Formula & Space group & System & Method & Remark & Volume [Å³ per atom] & observed \\
\hline
CO2 & Pnma & - & r2SCAN+D3(BJ)-ATM & - & 14.1 & CO2 (Pa-3): volume 14.82 Å³/atom (150 K, diffraction) \\
Ca2Au2PSb & P3m1 & at 4 GPa & DFT-PBEsol & - & 20.8 & - \\
Ta$_{2}$CrMn$_{2}$Re & C2/m, no. 12 & - & DFT-r2SCAN & doubtful & 14.5 & - \\
MgCdTe2 & P-4m2 & - & DFT-r2SCAN & - & 34.5 & - \\
Ti$_{3}$V$_{3}$C$_{5}$N & P4/mmm, no. 123 & - & HSE12 & - & 9.2 & - \\
RbPbSbCl$_{6}$ & P312, no. 149 & P = 0.5 GPa & PBEsol+D3 & - & 31.8 & - \\
magnesium telluride & P$\bar{3}$m1, no. 164 & - & MACE-MPA-0+D3(BJ) (machine-learned potential) & - & 32.2 & MgTe (P63mc): volume 32.42 Å³/atom (diffraction) \\
YScAg4 & C2/m & +0.5% biaxial strain in the (010) plane & SevenNet-0 (machine-learned potential) & - & 20.6 & - \\
PdAuNi2Sn8 & I4/mmm & - & PET-OMat-S (machine-learned potential) & - & 22.9 & - \\
MgCd$_{3}$F$_{8}$ & Immm, no. 71 & - & PET-MAD-S 1.6 (machine-learned potential) & - & 14.1 & - \\
Rb$_{2}$InLaS$_{4}$ & P2/m, no. 10 & - & SevenNet-l3i5 (machine-learned potential) & - & 28.8 & - \\
barium metavanadate & C2/m, no. 12 & - & DFT-HSE06 & - & 17.9 & - \\